Compound  Symmetry  Functional  Electronic permittivity by r2SCAN  lab value
RbAlMo2O8  R-3, no. 148  r2SCAN meta-GGA  2.95  -
Na4TeI2  R-3m, no. 166  r2SCAN meta-GGA  3.16  -
PrP5  P21/m  r2SCAN meta-GGA  11.11  -
CsInO2  P63/mmc  r2SCAN meta-GGA  4.24  -
SrCa3O4  Pm-3m  r2SCAN meta-GGA  3.53  -
Li2PO2N  Cmc21  r2SCAN meta-GGA  2.85  -
Cs3Pb2F11  I4/mmm  r2SCAN meta-GGA  2.12  -
K3NaMo2O8  C2/c, no. 15  r2SCAN meta-GGA  2.65  -
TlBiCl6  C2, no. 5  r2SCAN meta-GGA  3.85  -
LiSnBr3  R3c, no. 161  r2SCAN meta-GGA  4.36  -
rhombohedral LaAlO3  -  r2SCAN meta-GGA  4.41  electronic permittivity = 4.51 (perovskite, single crystal, FTIR reflectivity with factorized TO-LO fit)
NaAlSe2  I4/mcm, no. 140  r2SCAN meta-GGA  4.99  -
matlockite PbClF  -  r2SCAN meta-GGA  4.34  -
double perovskite Sr2InTaO6  -  r2SCAN meta-GGA  4.12  -
kyanite (Al2SiO5)  P-1  r2SCAN meta-GGA  2.92  -
Li2CaO2  P-3m1, no. 164  r2SCAN meta-GGA  3.13  -